How well do first-principles methods describe ThCr2Si2-type SrCo2P2?

### Volume
| source | value | notes |
|---|---|---|
| r²SCAN | 16.47 Å³/atom | calculated |
| r2SCAN+rVV10 | 16.25 Å³/atom | calculated |
| PET-OMat-S (machine-learned potential) | 16.57 Å³/atom | calculated |
| PBE | 16.64 Å³/atom | calculated |
| TPSS | 16.36 Å³/atom | calculated |
| PBEsol | 15.99 Å³/atom | calculated |
| MACE-MPA-0 (machine-learned potential) | 16.76 Å³/atom | calculated |
| SevenNet-0 (machine-learned potential) | 16.71 Å³/atom | calculated |
| measured | 16.71 Å³/atom | diffraction |

### Lattice constant c
| source | value | notes |
|---|---|---|
| PBEsol | 11.44 Å | calculated |
| PBE | 11.59 Å | calculated |
| measured | 11.61 Å | ThCr2Si2 type |

### Lattice constant a
| source | value | notes |
|---|---|---|
| PBE | 3.789 Å | calculated |
| PBEsol | 3.735 Å | calculated |
| measured | 3.794 Å | ThCr2Si2 type |